First-principles data

KLaSn2O6 (P4/mmm) was studied in PBE0, where its calculated VBM–CBM gap equals 3.92 eV.
In2AlGaO6 (Cm) (-1.6% (001) biaxial strain) was studied in HSE06@PBE, where its calculated VBM–CBM gap equals 3.28 eV.
GaAlN2 (P3m1) (+2.4% (0001) biaxial strain) was studied in PBEsol, where its calculated VBM–CBM gap equals 2.50 eV.
Within r2SCAN+rVV10, GeSb2S4 (R3m) (-1% strain applied along the [0001] axis) is found to have a calculated VBM–CBM gap of 0.22 eV.
Mg2ZnO3 (P-3m1) (under biaxial strain of +2.4% in the (0001) plane, other dimensions fixed) was studied in GW (G0W0 from PBE), where its calculated VBM–CBM gap equals 5.10 eV.
MgCdPb2O4 (Pm) was studied in HSE06@PBE, where its calculated VBM–CBM gap equals 2.96 eV.
Within GW (G0W0 from PBE), AlB5N6 (P-62m) is found to have a calculated VBM–CBM gap of 5.43 eV.
Y2TiAlO6 (P4/mmm) was studied in HSEsol, where its calculated VBM–CBM gap equals 0.00 eV.
Within PBE, GeSiO4 (P-3m1) (6 GPa) is found to have a calculated VBM–CBM gap of 4.11 eV.
As measured, GaAlO3 (alloy, R-3c) has a band gap of 6.45 eV (film, XPS energy-loss onset). Within r2SCAN, GaAlO3 (Pmn21) (under biaxial strain of +1% in the (001) plane, other dimensions fixed) is found to have a calculated VBM–CBM gap of 3.09 eV.
Experiment gives unstrained Zn3As2 (tetragonal) a band gap of 0.93 eV (300 K). Zn3As2 (P42/nmc) (on the lattice of Zn3P2) was studied in PBEsol (remark: doubtful: a control may not isolate what it is meant to, or may not be quite as described), where its calculated VBM–CBM gap equals 0.00 eV.
Within BLYP, Ta3Mo5 (Pmmm) (under biaxial strain of +3% in the (010) plane, other dimensions fixed) is found to have a calculated VBM–CBM gap of 0.00 eV.